TiO₂ (P6₂22, No. 180) (in the GeO₂ lattice) was studied in PBE, where its lowest zone-center optical phonon frequency (negative if imaginary) equals -189.6 cm⁻¹.

Within rSCAN, Pb₂BiTaO₆ (Amm2, No. 38) is found to have an orientationally averaged effective hole mass (harmonic average) of 0.634 m₀.

Within PBE, Ga₂Al₂Sb₃P (P3m1, No. 156) ((0001) in-plane biaxial strain of -3%) (remark: doubtful: it includes the strain energy of another functional's geometry) is found to have an E(ε) − E(0) of 36.87 meV atom⁻¹.

Mo₂As₂O (R3̄m, No. 166) ([0001] axis strained by +3%, remaining dimensions unchanged) was studied in r2SCAN, where its nearest-neighbor distance averaged over all atoms equals 2.117 angstrom.

Within PBEsol, 4H-SrMnO₃ (+0.8% uniaxial strain parallel to [11̄00]) (remark: not the ground state) is found to have a lattice constant a of 5.452 angstrom, a unit cell dimension c of 9.046 angstrom, a mass density of 5.464 g/cm^3, a nearest-neighbor distance averaged over all atoms of 2.048 angstrom, a shortest Sr nearest-neighbour distance of 2.705 angstrom and a longest Sr bond length in the first coordination shell of 2.841 angstrom. As measured, unstrained SrMnO3 (4-layer polytype, P63/mmc) has a = 5.451, c = 9.085 Å (powder X-ray diffraction).

YScIn₂N₄ (Fmmm, No. 69) (-1.5% uniaxial strain parallel to [010]) was studied in vdW-DF, where its calculated minimum direct band gap equals 1.119 eV.

MoZrSe₄ (P6̄m2, No. 187) ((0001) in-plane biaxial strain of -1%) was studied in GFN1-xTB (tight binding) (remark: doubtful: it relaxed to a cell whose proportions differ from the given one's by over 8%), where its cell volume per atom equals 21.6 Å^3/atom.

Within PBE, HgGeSbBi (R3m, No. 160) is found to have a lattice constant a of 4.599 angstrom, a unit cell dimension c of 23.12 angstrom, a mass density of 7.103 g/cm^3 and a nearest-neighbor distance averaged over all atoms of 2.803 angstrom.

Within PBEsol0, SnF₂ (P4₁2₁2, No. 92) ((110) in-plane biaxial strain of -1%) is found to have a calculated minimum direct band gap of 5.557 eV.

Within PBE+rVV10L, W₂MoNbSe₈ (P3m1, No. 156) (pressure: 4 GPa) is found to have an electronic DOS in a window of about ±0.4 eV centered on the Fermi energy of 0.216 states/eV per atom.

Within PBE, CsAsF₆ (R3̄, No. 148) is found to have a mass density of 3.384 g/cm^3, a nearest-neighbor distance averaged over all atoms of 1.981 angstrom and an avg. NN distance at the Cs site (6 neighbors) of 3.333 angstrom.

Within r2SCAN, Mg₃Cd₃SeTe₅ (P3m1, No. 156) ((101̄0) in-plane biaxial strain of +2.4%) is found to have a unit cell dimension c of 22.80 angstrom, a mass density of 4.569 g/cm^3, a nearest-neighbor distance averaged over all atoms of 2.771 angstrom, a shortest Cd nearest-neighbour distance of 2.731 angstrom, a longest Cd bond length in the first coordination shell of 2.876 angstrom and a strain perpendicular to the (101̄0) plane of -2.364 %.

MgCdHgO₃ (Cmc2₁, No. 36) was studied in PET-OMat-S (machine-learned potential), where its VRH shear modulus G equals 20.92 GPa, its Young's modulus (Voigt–Reuss–Hill average) equals 58.34 GPa, its ν (Hill average) equals 0.395, its polycrystalline longitudinal elastic wave velocity v_l equals 4.216 km/s, its aggregate shear-wave velocity V_S equals 1.758 km/s and its Debye characteristic temperature from elastic data equals 236.2 K.

ordered Mg₀.₇₅Zn₀.₂₅F₂ (C2/m, No. 12) was studied in PBEsol, where its calculated band gap E_g equals 5.66 eV.

rutile GeO₂ (-1% uniaxial strain parallel to [001]) was studied in PBEsol, where its orientationally averaged effective hole mass (harmonic average) equals 1.293 m₀, its E(ε) − E(0) equals 1.249 meV atom⁻¹ and its uniaxial stress (+ tensile, − compressive) equals -4.289 GPa.

Ag₅CdSn₂ (Pmm2, No. 25) was studied in PBEsol, where its lattice constant a equals 4.742 angstrom, its unit-cell edge length b equals 6.081 angstrom, its unit cell dimension c equals 5.208 angstrom, its mass density equals 9.831 g/cm^3, its nearest-neighbor distance averaged over all atoms equals 2.925 angstrom and its shortest Cd nearest-neighbour distance equals 2.916 angstrom.

Within PBE, AlAsO₄ (P3₂21, No. 154) (remark: doubtful) is found to have an orientationally averaged effective hole mass (harmonic average) of 3.892 m₀.

ordered AlTe₀.₅S₀.₅ (Fmmm, No. 69) was studied in r2SCAN, where its cell volume per atom equals 25.7 Å^3/atom.

ilmenite-type LiNbO₃ (R3̄, No. 148) (biaxially strained by +2.4% in the (101̄0) plane, cell otherwise fixed) was studied in PBEsol, where its nearest-neighbor distance averaged over all atoms equals 1.948 angstrom, its shortest Nb nearest-neighbour distance equals 1.889 angstrom and its longest Nb bond length in the first coordination shell equals 2.143 angstrom.

ordered Ge₀.₁₂₅Si₀.₈₇₅ (Cm, No. 8) (pressure: 1 GPa) was studied in Tersoff (force field), where its lowest zone-center optical phonon frequency (negative if imaginary) equals 142.7 cm⁻¹.

Within PET-OMAD-S (machine-learned potential), ZrGa2-type TiAl₂ (-1% uniaxial strain parallel to [010]) is found to have an E(ε) − E(0) of 0.743 meV atom⁻¹ and a uniaxial stress (+ tensile, − compressive) of -1.461 GPa.

MnFeNi6 (P4/mmm) (-3% biaxial strain in the (001) plane, other dimensions held) was studied in MEAM (force field), where its E(ε) − E(0) equals 27.72 meV atom⁻¹ and its average in-plane stress (σ_xx + σ_yy)/2 (tensile > 0) equals -14.18 GPa.

Within PBE, Ti₃V₂Ge₃ (P6₃/mcm, No. 193) (-1.6% uniaxial strain parallel to [0001]) is found to have a calculated band gap E_g of 0.00 eV.

Ag₃CuAl₈ (C222, No. 21) was studied in r2SCAN, where its calculated band gap E_g equals 0.00 eV.

An ultrathin sheet of Sb₂S₃ was studied in PBEsol, where its nearest-neighbor distance averaged over all atoms equals 2.510 angstrom, its z_max − z_min of the atomic positions equals 4.956 angstrom, its lattice constant a equals 3.807 angstrom, its unit-cell edge length b equals 10.74 angstrom and its average distance from the S site to the atoms in its nearest-neighbour shell equals 2.754 angstrom.

Within Stillinger-Weber (force field), wurtzite HgTe (P63mc) is found to have a cell volume per atom of 33.7 Å^3/atom. Experiment gives HgTe (F-43m) a volume of 34.01 Å³/atom (diffraction).

PtPdAuCd (P2/m, No. 10) was studied in PW91, where its electronic DOS in a window of about ±0.2 eV centered on the Fermi energy equals 0.484 states/eV per atom and its mean Fermi velocity ⟨v_F⟩ equals 5.941 10⁵ m/s.

Within PBEsol, Al5GaN6 (P31m) is found to have a cell volume per atom of 10.6 Å^3/atom.

WCrO₆ (P4/mmm, No. 123) (pressure: 3 GPa) was studied in PBE (remark: doubtful), where its DOS at the Fermi level equals 0.616 states/eV per atom.

Cs₂FeGaS₄ (C2, No. 5) ((001) in-plane biaxial strain of +3%) was studied in PBE, where its largest atomic spin magnetic moment equals 3.360 μ_B.

Ta₂CSi (Pmmn, No. 59) was studied in LDA, where its electronic DOS in a window of about ±0.2 eV centered on the Fermi energy equals 0.523 states/eV per atom.

Within PBEsol, Ba₂SrSn₃O₉ (P4/mmm, No. 123) (biaxially strained by +3% in the (001) plane, cell otherwise fixed) is found to have an average in-plane stress (σ_xx + σ_yy)/2 (tensile > 0) of 9.317 GPa.